Computed values

Crystal & Symmetry & measured & Functional & ⟨ω$_{p}$⟩ [eV] \\
\hline
ZrSb & Cmcm, no. 63 & - & r²SCAN+rVV10, from the Fermi surface & 2.03 \\
ZrTaTe$_{6}$ & P-1, no. 2 & - & r²SCAN+rVV10, from the Fermi surface & 4.24 \\
Pd3H4 & R-3m & - & r²SCAN+rVV10, from the Fermi surface & 6.64 \\
PdP$_{3}$ & Im-3, no. 204 & - & r²SCAN, from the Fermi surface & 2.47 \\
SrNi$_{2}$Ge$_{2}$ & I4/mmm, no. 139 & - & r²SCAN, from the Fermi surface & 5.05 \\
TiPdSi & Pnma, no. 62 & - & r²SCAN, from the Fermi surface & 1.04 \\
BiTa$_{2}$Se$_{4}$ & R-3m, no. 166 & - & r²SCAN+D4, from the Fermi surface & 3.52 \\
Ta$_{3}$Co$_{2}$Ru$_{4}$B$_{6}$ & P1, no. 1 & - & r²SCAN, from the Fermi surface & 1.41 \\
Ti$_{4}$GaAlN$_{2}$ & P-6m2, no. 187 & - & r²SCAN, from the Fermi surface & 3.72 \\
Li$_{2}$MnP$_{2}$ & P-3m1, no. 164 & - & r²SCAN, from the Fermi surface & 2.19 \\
FeH & F-43m, no. 216 & - & r²SCAN, from the Fermi surface & 5.46 \\
NbW & Imma, no. 74 & - & r²SCAN, from the Fermi surface & 7.02 \\
NiAs-type RhBi & - & - & r²SCAN, from the Fermi surface & 6.39 \\
Nb4NiSn2Si & I4/mcm & - & r²SCAN, from the Fermi surface & 1.86 \\
ZrCoP & Pnma, no. 62 & - & r²SCAN, from the Fermi surface & 1.00 \\
LiCaGe2 & Pnma & - & r²SCAN+rVV10, from the Fermi surface & 2.83 \\
Ni2Bi6I3 & Imm2 & - & r²SCAN+rVV10, from the Fermi surface & 2.38 \\
Ag7BiO8 & Fm-3m & - & r²SCAN, from the Fermi surface & 4.61 \\
PaGeSb & P4/nmm, no. 129 & - & r²SCAN, from the Fermi surface & 3.48 \\
ScZrPdN & Cmcm, no. 63 & - & r²SCAN, from the Fermi surface & 2.98 \\
BaIrN & P4/mmm & - & PBE+D3, from the Fermi surface & 5.45 \\
MnNiCuGe$_{2}$ & Pmma, no. 51 & - & r²SCAN, from the Fermi surface & 4.78 \\
1T-TaTe2 & P-3m1 & TaTe2 (C2/m): plasma energy = 2.83 eV (in the basal plane, 300 K, ab-plane reflectance) & r²SCAN+rVV10, from the Fermi surface & 4.04 \\
FeIr4Zn3 & Im-3m & - & r²SCAN, from the Fermi surface & 5.23 \\